Computed values

r2SCAN+rVV10 predicts that Mg3VSe4 (space group Pm-3m) has an average volume per atom of 20 Å3/atom.

r2SCAN meta-GGA gives HfZrCN (space group R3m, no. 160) an average volume per atom of 12 Å3/atom.

r2SCAN meta-GGA predicts that Nb9Ge2Sb (space group P-3c1) has an average volume per atom of 18 Å3/atom.

HSE06+D3 predicts that MoS2 (moly disulfide) (space group P63/mmc, no. 194) has an average volume per atom of 17 Å3/atom. When it is measured, the volume is 17.86 Å³/atom (diffraction).

r2SCAN meta-GGA predicts that Sr3FeVReO9 (space group P-3m1) has an average volume per atom of 12 Å3/atom.

r2SCAN+U gives CuNi4O8 (space group Cm, no. 8) an average volume per atom of 10 Å3/atom.

r2SCAN meta-GGA gives Ni2MnS3 (space group R-3c, no. 167) an average volume per atom of 15 Å3/atom.

HSE06 hybrid DFT gives Al2O3 (aluminum(III) oxide) (space group Cm, no. 8) an average volume per atom of 10 Å3/atom. When Al2O3 (R-3c) is measured, the volume is 8.50 Å³/atom (diffraction).

r2SCAN+rVV10 predicts that NF3·3HF (space group R-3) has an average volume per atom of 11 Å3/atom.

r2SCAN meta-GGA gives Na5C4S2 (space group Immm, no. 71) an average volume per atom of 18 Å3/atom.

DFT (PBEsol) predicts that CuNb3O8 (space group P-1) has an average volume per atom of 14 Å3/atom. Measurements on CuNb3O8 (P21/c) find a volume of 11.67 Å³/atom (diffraction).

r2SCAN meta-GGA gives BONH2 (space group Cc, no. 9) an average volume per atom of 6 Å3/atom.